First-principles data

wulfenite (lead molybdate) was studied in PET-OMat, harmonic, on a structure that the potential relaxed and DFT didn't (remark: without LO-TO splitting), where its maximum zone-center phonon frequency (no LO-TO splitting) equals 805 1/cm. In experiments on it, the highest zone-centre phonon is 876 cm⁻¹ (tetragonal wulfenite, powder, Raman spectroscopy). Within rVV10, rock-salt strontium selenide (remark: without LO-TO splitting) is found to have a maximum zone-center phonon frequency (no LO-TO splitting) of 133 1/cm. Experimentally, SrSe (Fm-3m) has a zone-centre TO phonon of 141 cm⁻¹. 1T-zirconium diselenide in P-3m1, No. 164 was studied in r2SCAN+D3 (remark: without LO-TO splitting), where its maximum zone-center phonon frequency (no LO-TO splitting) equals 252 1/cm. NaCl-type lithium hydride was studied in PET-OMAD, harmonic, on a structure that the potential relaxed and DFT didn't (remark: without LO-TO splitting), where its maximum zone-center phonon frequency (no LO-TO splitting) equals 546 1/cm. In experiments on it, the highest zone-centre phonon is 592 cm⁻¹ (zone-centre TO phonon).